Calculated properties

YLuAu₆ [No. 25], +1.5% [001] uniaxial strain
functional: DFT (PBEsol)
volume: 18.9 Å³/atom

ordered Al₀.₅Ga₀.₅N [No. 156], +2.4% [11-20] uniaxial strain
functional: hybrid DFT (HSE06)
volume: 11.0 Å³/atom

Ca₂PdCuP₂ [No. 187], -1% isotropic strain within the (0001) plane
functional: DFT (r2SCAN)
volume: 19.0 Å³/atom

pyrochlore-type In₂Si₂O₇
functional: PET-OMAD-S (machine-learned potential)
volume: 9.6 Å³/atom
measured: In2Si2O7 (C2/m): volume = 11.89 Å³/atom (300 K, diffraction)

SeO2Cl2 [Fdd2], at 2 GPa
functional: BLYP+D3(BJ)
remark: doubtful: it relaxed to a cell whose proportions differ from the given one's by over 8%
volume: 19.7 Å³/atom

Sc₂IrCoGa₄ [No. 38], +1% isotropic strain within the (001) plane
functional: DFT (PBEsol)
volume: 16.0 Å³/atom

IrPd₂Ge₄ [No. 2]
functional: PET-MAD-S 1.6 (machine-learned potential)
volume: 17.0 Å³/atom

Cu₅Al₄ [No. 139], -1% [100] uniaxial strain
functional: MACE-MPA-0 (machine-learned potential)
volume: 13.3 Å³/atom